r2SCAN meta-GGA predicts that Ti<sub>3</sub>Mn<sub>2</sub>Fe intermetallic (P4/mmm) (-1.5% (001) biaxial strain) (remark: doubtful; without LO-TO splitting) has a highest zone-center phonon frequency of 317 cm⁻¹.

r2SCAN meta-GGA predicts that VFe<sub>4</sub>Pd intermetallic (F-43m) (at the lattice parameters of NbFe<sub>4</sub>Pd) (remark: doubtful; without LO-TO splitting) has a highest zone-center phonon frequency of 428 cm⁻¹.

SevenNet-0 (machine-learned potential) predicts that PbGeTeO6 (P312) (remark: without LO-TO splitting) has a highest zone-center phonon frequency of 650 cm⁻¹.

PET-MAD-S 1.6 (machine-learned potential) gives TiCuAl<sub>3</sub> intermetallic (P3m1) (remark: without LO-TO splitting) a highest zone-center phonon frequency of 378 cm⁻¹.

optPBE-vdW predicts that Bi<sub>2</sub>STeCl<sub>2</sub> (P3m1) (remark: without LO-TO splitting) has a highest zone-center phonon frequency of 238 cm⁻¹.

r2SCAN meta-GGA predicts that Al<sub>7</sub>P<sub>4</sub>As<sub>3</sub> (R3m) (remark: without LO-TO splitting) has a highest zone-center phonon frequency of 473 cm⁻¹.

MACE-MPA-0 (machine-learned potential) gives In3GaP2Sb2 (C2) (+1% biaxial strain in the (100) plane) (remark: without LO-TO splitting) a highest zone-center phonon frequency of 312 cm⁻¹.

PBEsol0 predicts that Zr<sub>2</sub>N<sub>2</sub>O (C2/m) (remark: without LO-TO splitting) has a highest zone-center phonon frequency of 711 cm⁻¹.

GGA-PBEsol gives RuIr2Ag (P3m1) (remark: without LO-TO splitting) a highest zone-center phonon frequency of 243 cm⁻¹.

HSE06 hybrid DFT predicts that V<sub>4</sub>CrNi intermetallic (P4/mmm) (remark: without LO-TO splitting) has a highest zone-center phonon frequency of 332 cm⁻¹.

optB88-vdW gives L10 NiPd (remark: without LO-TO splitting) a highest zone-center phonon frequency of 238 cm⁻¹.

PET-OMAD-S (machine-learned potential) predicts that Sr<sub>3</sub>ZnN<sub>2</sub>O (P4/mmm) (remark: without LO-TO splitting) has a highest zone-center phonon frequency of 671 cm⁻¹.

MACE-MPA-0+D3(BJ) (machine-learned potential) gives the barium strontium nickel oxide BaSr<sub>2</sub>NiO<sub>4</sub> (C2/c) (at 5 GPa) (remark: without LO-TO splitting) a highest zone-center phonon frequency of 555 cm⁻¹.

GGA-PBEsol gives the barium tin sulfide BaSnS<sub>3</sub> (C2/m) (remark: without LO-TO splitting) a highest zone-center phonon frequency of 337 cm⁻¹.

HSE06+D3 predicts that α-As2Te3 (C2/m) (+1% biaxial strain in the (001) plane) (remark: without LO-TO splitting) has a highest zone-center phonon frequency of 213 cm⁻¹. As measured, unstrained As2Te3 (alpha, monoclinic, C2/m) has a highest zone-centre phonon of 200 cm⁻¹ (powder, 300 K, Raman spectroscopy).

BEEF-vdW predicts that La3Ni2Au (P4/mmm) (remark: without LO-TO splitting) has a highest zone-center phonon frequency of 117 cm⁻¹.

GGA-PBEsol predicts that Ni<sub>2</sub>CuIn intermetallic (Pmmm) (remark: without LO-TO splitting) has a highest zone-center phonon frequency of 245 cm⁻¹.

PET-OMat-S (machine-learned potential) gives V6Mo3MnCr2 (Cmmm) (remark: without LO-TO splitting) a highest zone-center phonon frequency of 315 cm⁻¹.

GGA-PBEsol gives the tungsten iron boride W<sub>2</sub>FeB<sub>2</sub> (Immm) (remark: without LO-TO splitting) a highest zone-center phonon frequency of 664 cm⁻¹.

HSE06 hybrid DFT predicts that NbMoCN (R3m) (remark: without LO-TO splitting) has a highest zone-center phonon frequency of 731 cm⁻¹.

rVV10 gives As<sub>3</sub>PSe<sub>6</sub> (Pm) (at the lattice parameters of As<sub>3</sub>PTe<sub>6</sub>) (remark: without LO-TO splitting) a highest zone-center phonon frequency of 322 cm⁻¹.

PET-OMat-S (machine-learned potential) gives ordered In<sub>2.5</sub>Al<sub>0.5</sub>N<sub>2</sub>As (P3m1) (remark: without LO-TO splitting) a highest zone-center phonon frequency of 517 cm⁻¹.

GGA-PBEsol predicts that the barium iridium zinc nitride Ba<sub>2</sub>IrZnN (P4/mmm) (+2% strain along [110], no Poisson relaxation) (remark: without LO-TO splitting) has a highest zone-center phonon frequency of 818 cm⁻¹.

GGA-PBEsol predicts that stannite Cu<sub>2</sub>HgGeS<sub>4</sub> (strained +2.25% in shear between [001] and [110]) (remark: without LO-TO splitting) has a highest zone-center phonon frequency of 368 cm⁻¹.

SOGGA predicts that RhPdCuAl intermetallic (F-43m) (at 12 GPa) (remark: without LO-TO splitting) has a highest zone-center phonon frequency of 332 cm⁻¹.

GGA-PBEsol gives the magnesium titanium fluoride MgTiF<sub>6</sub> (C2/m) (remark: without LO-TO splitting) a highest zone-center phonon frequency of 665 cm⁻¹.

GGA-PBEsol predicts that the lithium cadmium gallium sulfide LiCd<sub>2</sub>GaS<sub>4</sub> (I-42m) (+3% (001) biaxial strain) (remark: without LO-TO splitting) has a highest zone-center phonon frequency of 338 cm⁻¹.

rev-vdW-DF2 gives ZnCd3Te4 (R3m) (remark: without LO-TO splitting) a highest zone-center phonon frequency of 191 cm⁻¹.

PET-MAD-S 1.6 (machine-learned potential) predicts that Au<sub>2</sub>HgSnS<sub>3</sub>Te (Cm) (remark: without LO-TO splitting) has a highest zone-center phonon frequency of 335 cm⁻¹.

PET-OMat-S (machine-learned potential) predicts that the molybdenum arsenide Mo<sub>3</sub>As (Pm-3n) (remark: without LO-TO splitting) has a highest zone-center phonon frequency of 293 cm⁻¹.

MACE-MPA-0 (machine-learned potential) predicts that La2LuAlS6 (R3) (remark: without LO-TO splitting) has a highest zone-center phonon frequency of 344 cm⁻¹.

CHGNet 0.3.0 (machine-learned potential) predicts that MgZr<sub>2</sub>Rh intermetallic (P4mm) (at 6 GPa) (remark: without LO-TO splitting) has a highest zone-center phonon frequency of 249 cm⁻¹.